{"formula": "rhombohedral Mn3Fe4", "sg": "R3m", "xc": "MEAM (force field)", "remark": "not the ground state", "bulk modulus [GPa]": 156}
{"formula": "CsPSSe2", "sg": "Immm", "xc": "PBEsol", "bulk modulus [GPa]": 8}
{"formula": "rhombohedral HfZn3Ga3", "sg": "R-3m", "xc": "MACE-MPA-0 (machine-learned potential)", "bulk modulus [GPa]": 92}
{"formula": "orthorhombic WMo2Ge4Si2", "sg": "Fmm2", "xc": "MACE-MPA-0 (machine-learned potential)", "bulk modulus [GPa]": 180}
{"formula": "Zr12Ir2Te3Se", "sg": "P-6", "xc": "PET-OMat-S (machine-learned potential)", "bulk modulus [GPa]": 109}
{"formula": "monoclinic Ag3SnSb", "sg": "P21/m", "xc": "PBEsol", "bulk modulus [GPa]": 86}
{"formula": "orthorhombic RaAg2SnS4", "sg": "I222", "xc": "PBEsol", "bulk modulus [GPa]": 36}
{"formula": "NbAu2Ag", "sg": "P4/mmm", "xc": "PET-OMat-S (machine-learned potential)", "bulk modulus [GPa]": 134}
{"formula": "θ-TaN", "sg": "P-6m2", "xc": "PBEsol", "bulk modulus [GPa]": 364, "measured": "bulk modulus 369 GPa (powder, synchrotron XRD in a diamond anvil cell to 41 GPa)"}
{"formula": "triclinic La3YCu4S4Te4", "sg": "P1", "xc": "HSE06", "bulk modulus [GPa]": 65}
{"formula": "tetragonal Rb2TiBr2Cl4", "sg": "I4/mmm", "xc": "HSE06", "bulk modulus [GPa]": 11}
{"formula": "Fr2KAlCl6", "sg": "Fm-3m", "xc": "PBEsol", "bulk modulus [GPa]": 21}
{"formula": "Ge2HfTiO6", "sg": "R3m", "xc": "PBEsol", "bulk modulus [GPa]": 127}
{"formula": "MgCuP", "sg": "P63/mmc", "xc": "PBEsol", "bulk modulus [GPa]": 91}
{"formula": "tetragonal Hf2Pt2AlSb", "sg": "I-42d", "xc": "PBEsol", "bulk modulus [GPa]": 154}
{"formula": "Y6C2NTe3", "sg": "C2/m", "xc": "PET-OMAD-S (machine-learned potential)", "bulk modulus [GPa]": 96}
{"formula": "rhombohedral Ba4Au3", "sg": "R-3m", "xc": "PBEsol", "bulk modulus [GPa]": 29}
{"formula": "trigonal AlSiS3", "sg": "P-31m", "xc": "r2SCAN+D3(BJ)", "bulk modulus [GPa]": 42}
{"formula": "hexagonal ScCuIn", "sg": "P-62m", "xc": "MACE-MPA-0 (machine-learned potential)", "bulk modulus [GPa]": 87}
{"formula": "zircon-type ZrSiO4", "xc": "rigid-ion Morse (force field)", "bulk modulus [GPa]": 255, "measured": "bulk modulus 227 GPa (zircon, tetragonal, single crystal, high-pressure single-crystal XRD)"}
{"formula": "WZ InAs", "xc": "GFN1-xTB (tight binding)", "bulk modulus [GPa]": 53, "measured": "InAs (zincblende, F-43m): bulk modulus 60 GPa"}
{"formula": "Y5PdIn4", "sg": "P4/mmm", "xc": "PET-OMAD-S (machine-learned potential)", "bulk modulus [GPa]": 63}
{"formula": "trigonal Pt2AuTe3", "sg": "P-3m1", "xc": "PBEsol", "bulk modulus [GPa]": 80}
{"formula": "NaAuC2", "sg": "P4/mmm", "xc": "HSEsol", "bulk modulus [GPa]": 52}
{"formula": "trigonal YCu2As2", "sg": "P-3m1", "xc": "PET-OMat-S (machine-learned potential)", "bulk modulus [GPa]": 89}
{"formula": "Ni5Ga4Al", "sg": "P4/mmm", "xc": "PBEsol", "bulk modulus [GPa]": 176}
{"formula": "Nb5WMo4", "sg": "P4/mmm", "xc": "PBEsol", "bulk modulus [GPa]": 236}
{"formula": "monoclinic Zn2MgCdS3Se", "sg": "Pm", "xc": "PBEsol", "bulk modulus [GPa]": 65}
{"formula": "Al2Si2SO5", "sg": "Cm", "xc": "PBEsol", "bulk modulus [GPa]": 135}
{"formula": "tetragonal Hf3TiCr2Ir2", "sg": "I4mm", "xc": "PBEsol", "bulk modulus [GPa]": 185}
{"formula": "orthorhombic FePt3Ni4", "sg": "Immm", "xc": "SevenNet-0 (machine-learned potential)", "bulk modulus [GPa]": 210}
{"formula": "hexagonal ScZr2Zn6", "sg": "P6/mmm", "xc": "PBEsol", "bulk modulus [GPa]": 106}